Computed values

[RPBE] Pb₇S₄Se₃ (No. 166), R3̄m-type order, 29% pairs of dissimilar atoms: ΔHf = -0.5 eV atom⁻¹
[PET-OMAD-S (machine-learned potential)] ordered InP₀.₅Sb₀.₅ (No. 160): G_Hill = 20.83 GPa, Young's modulus E in the Hill approximation = 54.83 GPa, second-order elastic constant C11 = 81.39 GPa, second-order elastic constant C12 = 33.79 GPa, second-order elastic constant C13 = 31.38 GPa, second-order elastic constant C33 = 92.06 GPa
[DFT (PBE)] ordered Ti₀.₅Zr₀.₅O₂ (No. 7): atomic volume = 11 A^3/atom
[WC] NiCu (Cmmm), at 6 GPa (remark: doubtful): DOS within ~0.2 eV of EF = 0.850 states/eV per atom
[PBE+D3] tetragonal MgF₂, (001) in-plane biaxial strain of -3.6%: atomic volume = 11 A^3/atom; vs measured: unstrained MgF2 (P42/mnm): volume = 10.88 Å³/atom (diffraction)
[DFT (PBE)] wurtzite CuH: calculated band gap = 0.6 eV
[DFT (PBEsol)] ordered Ga₀.₅Al₀.₅As (No. 115), (001) in-plane biaxial strain of -4.5%: atomic volume = 22 A^3/atom
[PET-OMat-S (machine-learned potential)] Fe₂CoNi (No. 160): minimum optical phonon frequency ω_min at the Γ point (imaginary modes negative) = 57.08 cm^-1
[MACE-MPA-0 (machine-learned potential)] GeSi₃C₃Sn (No. 156) (remark: doubtful: it relaxed to a cell whose proportions differ from the given one's by over 8%): G_Hill = 44.97 GPa, Young's modulus E in the Hill approximation = 119.6 GPa, second-order elastic constant C11 = 181.7 GPa, second-order elastic constant C12 = 64.56 GPa, second-order elastic constant C13 = 97.48 GPa, second-order elastic constant C33 = 178.8 GPa
[DFT (PBEsol)] Zr2P2ClBr, sheet, -1% biaxial strain in its plane: strain energy = 1.392 meV atom⁻¹, mean normal membrane stress (tension positive) = -0.213 N/m
[DFT (r2SCAN)] RuCo₂NiSi₈ (No. 160), under an applied pressure of 2.5 GPa: atomic volume = 13 A^3/atom
[DFT (LDA)] bcc In: DOS within ~0.2 eV of EF = 0.436 states/eV per atom, mean Fermi velocity ⟨vF⟩ = 15.66 10⁵ m/s, second-order elastic constant C11 = 49.47 GPa, second-order elastic constant C12 = 52.24 GPa, second-order elastic constant C44 = 11.13 GPa
[DFT (PBE)] wurtzite GeC (P63mc): static k value = 11
[DFT (PBE)] Hf₂ZrMoC₄ (No. 12), sheared by +1.5% between the [100] and [010] axes: calculated band gap = 0.0 eV
[PET-OMAD-S (machine-learned potential)] Ba2Pd7Hg3O14 (C2/m), +2.4% uniaxial strain along [001], other dimensions held: strain energy = 5.774 meV atom⁻¹, uniaxial normal stress (compression negative) = 5.478 GPa
[DFT (PBEsol)] Cd₂Be₂ZnTe₅ (No. 160): atomic volume = 28 A^3/atom
[DFT (PBE)] Pb2Ti2P3Cl3 (P-6m2), at 1 GPa: atomic volume = 21 A^3/atom
[PET-OMAD-S (machine-learned potential)] YSc₆InN₈ (No. 12), (001) in-plane biaxial strain of -1.5%: atomic volume = 11 A^3/atom
[DFT (PBEsol)] ordered PbZr₀.₅Ti₀.₅O₃ (No. 25), biaxially strained by +1% in the (100) plane, cell otherwise fixed: average nearest-neighbor distance ⟨dNN⟩ = 2.035 angstrom, smallest first-neighbour distance of oxygen = 1.757 angstrom, maximum distance from O to its first-shell neighbors = 2.121 angstrom
[DFT (r2SCAN)] ordered Sn₀.₄Si₀.₆ (No. 8), (001) in-plane biaxial strain of -2%: strain energy = 9.071 meV atom⁻¹, direction-averaged in-plane stress σip (positive for tension) = -2.799 GPa
[r2SCAN+D3(BJ)] inverse perovskite Ba₃PbO, (001) in-plane biaxial strain of -0.8%: strain energy = 1.337 meV atom⁻¹, direction-averaged in-plane stress σip (positive for tension) = -0.707 GPa
[PET-MAD-S 1.6 (machine-learned potential)] ScGeInTe₄ (No. 119): ΔHf = -0.5 eV atom⁻¹
[DFT (PBEsol)] rock-salt TiN (Fm-3m), +1.5% uniaxial strain along [111], other dimensions held (remark: without LO-TO splitting): highest phonon wavenumber at q = 0 (without LO–TO splitting) = 521 cm^-1
[DFT (PBE)] ordered InP₀.₂Sb₀.₈ (No. 160), uniaxial [0001] strain of -1.5%: mean lateral strain ε_lat = 0.353 %